Simulation summary

compound & space group & case & theory & remark & atomic volume [A^3/atom] & lab value \\
\hline
Co$_{2}$AsPO$_{8}$ & P$\bar{1}$ & - & DFT (LDA) & - & 9.6 & - \\
Au$_{3}$Ag & Pmm2 & at 3 GPa & PET-OMat-S (machine-learned potential) & - & 17.5 & - \\
MgCN2 & R-3m & +0.75% biaxial strain in the (0001) plane & DFT-PBEsol & - & 11.0 & - \\
TlNaS & P4/nmm & - & PET-OMAD-S+D3(BJ) (machine-learned potential) & - & 23.1 & - \\
Ga$_{5}$N$_{2}$As$_{3}$ & I$\bar{4}$m2 & - & PET-OMat-S (machine-learned potential) & - & 18.2 & - \\
Sr3MgGe2 & Pn-3m & - & DFT-PBEsol & - & 33.2 & - \\
HgPtCl$_{6}$ & C2/m & -1.5% uniaxial strain along [001] & vdW-DF & - & 26.8 & - \\
MgRhN & P4/mmm & - & DFT-PBEsol & - & 12.1 & - \\
SrS2 & I4/mcm & - & PET-OMat-S (machine-learned potential) & - & 24.3 & - \\
sodium lanthanum sulfide (NaLaS$_{2}$) & R$\bar{3}$m & - & MACE-MPA-0 (machine-learned potential) & - & 26.1 & - \\
cesium hexafluoroosmate(V) (CsOsF$_{6}$) & R$\bar{3}$ & +1.5% uniaxial strain along [1-100] & hybrid DFT (HSE06) & doubtful: two programs disagree under PBEsol & 19.9 & - \\
ordered SrMg$_{0.5}$Zn$_{0.5}$ & P4/mmm & - & SCAN & - & 32.4 & - \\
Pt$_{8}$AgAu & P2/m & - & hybrid DFT (HSE06) & - & 15.5 & - \\
Cd3Hg2Se5 & I-4m2 & - & DFT-PBEsol & - & 28.4 & - \\
SrIrGe$_{2}$ & R$\bar{3}$m & - & BEEF-vdW & - & 21.8 & - \\
Ga$_{2}$Se$_{2}$S & Cm & -1.5% biaxial strain in the (100) plane & rVV10 & - & 22.9 & - \\
Ba4BiAsO8 & Cmmm & +0.75% uniaxial strain along [100] & r2SCAN+D3(BJ)+SOC & - & 16.6 & - \\
Cs$_{4}$KCuO$_{2}$Se & P4/mmm & - & DFT (r2SCAN) & - & 34.4 & - \\
SrCaZnS$_{3}$ & C2/c & - & DFT (r2SCAN) & - & 23.4 & - \\
LaPdMgGa$_{2}$ & F222 & - & SevenNet-l3i5 (machine-learned potential) & - & 21.0 & - \\
Hf$_{5}$Pt$_{3}$ & P$\bar{4}$m2 & +3% uniaxial strain along [001] & optPBE-vdW & - & 19.3 & - \\
Cu$_{3}$AsSe$_{4}$ & P$\bar{4}$3m & - & HSEsol & - & 20.8 & - \\
rock-salt CaO & Fm-3m & - & DFT (LDA) & - & 13.0 & volume = 13.92 Å³/atom (298 K, diffraction) \\
MgPtCuGa & F$\bar{4}$3m & - & rVV10+SOC & - & 15.2 & - \\